Calculated properties

According to HISS, intermetallic Sc2RuIr (space group Cmmm) has a calculated energy band gap of 0.00 eV.
According to MS1, Cs2BaSrF6 (cesium barium strontium fluoride) (space group Fm-3m) has a calculated energy band gap of 6.51 eV.
According to DFT-HSE06, stannite Ag2CoSnS4 (+1.6% (100) biaxial strain, out-of-plane dimension fixed) has a calculated energy band gap of 1.50 eV.
According to DFT-HSE06, ScAgSSe (space group R3m) has a calculated energy band gap of 2.00 eV.
At the PBE0 level, PbGeO4 (space group I4_1md) (in the unit cell of SnGeO4) shows a calculated energy band gap of 3.10 eV.
According to optB86b-vdW, intermetallic MnIn (space group P6/mmm) (-1% [11-20] uniaxial strain) has a calculated energy band gap of 0.00 eV.
At the DFT-PBEsol level, Zr2VCrGe2 (zirconium vanadium chromium germanide) (space group Immm) shows a calculated energy band gap of 0.00 eV.
According to DFT-r2SCAN, KTaO3 (space group Pm-3m) (+1.5% uniaxial strain along [110]) has a calculated energy band gap of 2.52 eV. In experiments on unstrained KTaO3 (Pm-3m), the band gap is 3.5 eV (powder, diffuse reflectance).
At the r2SCAN+rVV10 level, Ti5Si (titanium silicide) (space group R32) shows a calculated energy band gap of 0.00 eV.
At the DFT-HSE06 level, intermetallic YMoPb (space group P4/nmm) shows a calculated energy band gap of 0.00 eV.
At the HSEsol+SOC level, IrRu (space group C2/m) shows a calculated energy band gap of 0.00 eV.
According to GLLB-SC, wurtzite AlN (space group P6_3mc) (ε = +2% along [0001], all other strain components zero) has a calculated energy band gap of 6.45 eV. In experiments on unstrained AlN (2H, P63mc), the band gap is 6.2 eV (300 K).
At the B3PW91 level, h-BN (ε = +3.6% along [1-100], all other strain components zero) shows a calculated energy band gap of 5.64 eV. In experiments on unstrained BN (h-BN, P63/mmc), the band gap is 5.9 eV (approximate).
According to AM05, intermetallic MoCu3 (space group Pmmn) (in the unit cell of MoNi3) has a calculated energy band gap of 0.00 eV.
At the DFT-PBEsol level, Cr5NiPt2N2 (space group I4/mmm) (remark: doubtful) shows a calculated energy band gap of 0.00 eV.
At the DFT-PBEsol level, MgSe (magnesium selenide) (space group P4_2/mnm) shows a calculated energy band gap of 2.50 eV. Measurements on MgSe (zincblende, F-43m) find a band gap of 4.0 eV.
At the TPSS level, K2SCl4IBr (space group I4) shows a calculated energy band gap of 1.69 eV.
According to MS0, Tl3In2I5 (space group C2/m) has a calculated energy band gap of 2.03 eV.
At the DFT-r2SCAN level, intermetallic YGa3 (space group Pm-3m) shows a calculated energy band gap of 0.00 eV.
At the DFT-HSE06 level, ordered CdS0.25Se0.75 (space group Pmn2_1) (at 3 GPa) shows a calculated energy band gap of 1.81 eV.
At the DFT (LDA) level, Rb2CdGeS4 (space group I-4) shows a calculated energy band gap of 2.08 eV.
According to DFT-r2SCAN, ordered ScSe0.5Te0.5 (space group P6_3/mmc) has a calculated energy band gap of 0.00 eV.
At the HISS level, intermetallic IrNiCu2Al4 (space group Pmmm) shows a calculated energy band gap of 0.00 eV.
According to r2SCAN-L, Ta3Nb3CN2 (space group P3m1) has a calculated energy band gap of 0.00 eV.
According to MGGAC, Na2TiTeO6 (space group R3) (-2.4% (0001) biaxial strain, out-of-plane dimension fixed) has a calculated energy band gap of 3.93 eV.
At the DFT-HSE06 level, LaCoGe (lanthanum cobalt germanide) (space group P4/nmm) shows a calculated energy band gap of 0.00 eV.
According to r2SCAN+SOC, intermetallic BaHfBi2 (space group R-3m) (ε_biax = +2% in the (0001) plane) has a calculated energy band gap of 0.00 eV.
According to DFT-PBEsol, KAgH2F4 (space group I422) has a calculated energy band gap of 2.60 eV.
According to TASK, AlP (aluminum phosphide) (space group P4_2/mnm) has a calculated energy band gap of 2.75 eV. As measured, AlP (F-43m) has a band gap of 2.45 eV (300 K, indirect).
According to mTASK, intermetallic NbPt2 (space group I4/mmm) has a calculated energy band gap of 0.00 eV.
According to B1WC, intermetallic LiHfPtIn (space group F-43m) has a calculated energy band gap of 1.73 eV.
At the DFT-PBEsol level, Cs2Ca2AsP (space group P4mm) shows a calculated energy band gap of 1.57 eV.